{"compound": "Sc3NiGa3Si2", "space_group": "P-62m", "method": "r2SCAN meta-GGA", "formation energy from the elements [eV/atom]": -0.73}
{"compound": "triclinic MnAsSe₄", "space_group": "P1̄", "method": "PBEsol+DMFT", "largest local d moment surviving at long times in the paramagnet [μB]": 2.771, "max. d-shell μ_inst [μB]": 3.095}
{"compound": "AlB4N5", "space_group": "I-4m2", "method": "PET-MAD-S 1.6 (machine-learned potential)", "mean atomic volume [Å³/atom]": 6.7}
{"compound": "cubic Lu₃SnC", "space_group": "Pm3̄m", "system": "on the lattice of Sc3SnC", "method": "PBEsol+SOC", "near-Fermi-level density of states (DOS, window half-width ≈ 0.2 eV) [states/eV per atom]": 0.343}
{"compound": "cubic BeCd₃Se₄", "space_group": "P4̄3m", "method": "DFT (PBEsol)", "extraordinary minus ordinary refractive index": 0.000}
{"compound": "KBiZr2O6", "space_group": "P4mm", "method": "r2SCAN meta-GGA", "remark": "doubtful", "hole effective mass (harmonic mean over directions) [mₑ]": 1.940}
{"compound": "orthorhombic BaAuInGa₂", "space_group": "Imm2", "method": "DFT (PBEsol)", "incompressibility [GPa]": 60}
{"compound": "hexagonal NbSnS₂Se₂", "space_group": "P6̄m2", "system": "at 1 GPa", "method": "HSE06+D3(BJ)", "remark": "without LO-TO splitting", "ω_max(Γ) [cm^-1]": 385}
{"compound": "cubic cesium sodium indium chloride", "space_group": "Fm3̄m", "system": "on the lattice of Cs2AgInCl6", "method": "PET-OMAD-S (machine-learned potential)", "remark": "without LO-TO splitting", "ω_max(Γ) [cm^-1]": 294, "expt.": "unstrained Cs2NaInCl6 (Fm-3m): highest zone-centre phonon 294.6 cm⁻¹ (single crystal, Raman spectroscopy)"}
{"compound": "tetragonal Hf₃Ni", "space_group": "P4/mmm", "method": "rev-vdW-DF2", "formation energy from the elements [eV/atom]": -0.24}
{"compound": "monoclinic Sc₂InN", "space_group": "C2/m", "method": "PET-OMat-S (machine-learned potential)", "mean atomic volume [Å³/atom]": 17.4}
{"compound": "monoclinic Rb₂ThPbSeS₃", "space_group": "Pm", "method": "HSE06 hybrid DFT", "elastic Debye temperature θ_D [K]": 210.1}
{"compound": "rhombohedral ScAlN₂", "space_group": "R3̄m", "method": "DFT-LDA", "calculated electronic band gap [eV]": 0.63}
{"compound": "K2SnH6", "space_group": "Fm-3m", "method": "r²SCAN+SOC", "mean atomic volume [Å³/atom]": 15.4}
{"compound": "orthorhombic Cr₄N", "space_group": "Cmmm", "method": "r2SCAN meta-GGA", "min. optical phonon freq. at Γ (imag. as negative) [cm^-1]": -87.64}
{"compound": "tetragonal Y₄SeO₃F₄", "space_group": "I4mm", "method": "r2SCAN meta-GGA", "formation energy from the elements [eV/atom]": -3.65}